DFT results

With HSE06, we obtain for cristobalite-type BAsO₄ [I4̄] (+1.5% (001) biaxial strain) a computed minimum direct band gap of 7.122 eV.

With r2SCAN, we obtain for hcp Sc (at 1.5 gigapascals) an ab-plane electron-phonon resistivity at room temperature of 82.92 μΩ·cm, a c-axis resistivity due to electron-phonon scattering at room temperature of 33.72 μΩ·cm, a λep of 0.648 and an electron mean free path at room temperature of 1.864 nm. In the lab, Sc (P63/mmc) at ambient pressure shows a resistivity of 70.9 μΩ cm (in the basal plane, 295 K, handbook value). In the lab, Sc (hcp, P63/mmc) at ambient pressure shows a resistivity of 30 μΩ cm (along c, 298 K).

With optB88-vdW, we obtain for LiPd₂Pb [Fm3̄m] a D(E) averaged from about 0.2 eV below to about 0.2 eV above EF of 0.454 states/eV per atom and an average Fermi velocity of 7.505 10⁵ m/s.

Calculations on D022 NbPd₃ with r2SCAN yield a ρ0λ within the basal plane of 11.54 10⁻¹⁶ Ω m² and a product of resistivity and electron mean free path along the c direction of 19.48 10⁻¹⁶ Ω m².

With r²SCAN+D3(BJ)-ATM+SOC, we obtain for Ti₂NbTaN₄ [Cmmm] (in the unit cell of Ti₂NbVN₄) a D(E) averaged from about 0.2 eV below to about 0.2 eV above EF of 0.386 states/eV per atom.

Calculations on LiIn₂Ge [Fm3̄m] with r2SCAN yield a ΔHf of 0.01 eV atom⁻¹.

Calculations on CaNi₂As₂ [I4/mmm] with PBEsol yield a V/N of 16.1 Å3/atom.

Calculations on 2H-CuInO₂ [P6₃/mmc] with PBE+D2 yield a V/N of 13.9 Å3/atom. As measured, CuInO2 (R-3m) has a volume of 13.60 Å³/atom (diffraction).